Computed values

Experimentally, unstrained AsGa (F-43m) has a volume of 22.59 Å³/atom (diffraction). Calculations on SC16 AsGa (biaxial ε$_{∥}$ = +1.5%, (111) plane) with LDA yield a volume of 20.9 Å³/atom.
With PBEsol, we obtain for FeMnO$_{8}$Ti$_{4}$ in F-43m, #216 a theoretical band gap of 0.00 eV.
Calculations on K$_{4}$P$_{2}$Zn in C222$_{1}$, #20 (biaxial ε$_{∥}$ = +4.5%, (001) plane) with PBEsol (remark: doubtful) yield a hole mass (harmonic mean over directions) of 1.394 m_e.
With PBEsol, we obtain for O$_{6}$SnSr$_{2}$Ti in Fm-3m, #225 a volume of 12.6 Å³/atom.
Calculations on GaN$_{2}$Sc in R-3m, #166 with HSE06 (remark: doubtful: it includes the strain energy of another functional's geometry) yield an energy relative to the P4/mmm order of -58.51 meV/atom.
With SevenNet-l3i5 (machine-learned potential), we obtain for AsGa$_{2}$P in R3m, #160 (lattice parameters set to In$_{2}$PAs values) a lowest optical phonon at the zone centre (negative if imaginary) of 81.05 cm⁻¹.
With PBEsol, we obtain for Mg$_{3}$S$_{4}$Zn in C2/m, #12 (biaxial ε$_{∥}$ = +2.4%, (010) plane) a hole mass (harmonic mean over directions) of 0.650 m_e, an energy relative to the unstrained cell of 9.764 meV/atom and a mean in-plane stress, positive in tension of 3.815 GPa.
When unstrained HfN (Fm-3m) is measured, the volume is 11.53 Å³/atom (diffraction). Calculations on rocksalt HfN (biaxial ε$_{∥}$ = -1.6%, (001) plane) with PET-OMat-S (machine-learned potential) yield a volume of 11.4 Å³/atom.
With LDA, we obtain for YSc4In2N7 in Cm a mean electron mass of 0.36 m_e.
With MACE-MPA-0 (machine-learned potential), we obtain for LaScAl2O6 in Imm2 (remark: without LO-TO splitting) a top optical phonon of 726 cm-1.
Calculations on hcp Pt with PET-OMAD-S (machine-learned potential) (remark: without LO-TO splitting) yield a top optical phonon of 180 cm-1.
Calculations on AsBaNi$_{2}$P in P4mm, #99 (ferromagnetic) with PBE (remark: doubtful) yield a density of states within about 0.4 eV of the Fermi level of 0.670 states/eV per atom and a spin polarisation near the Fermi level of -22.51 %.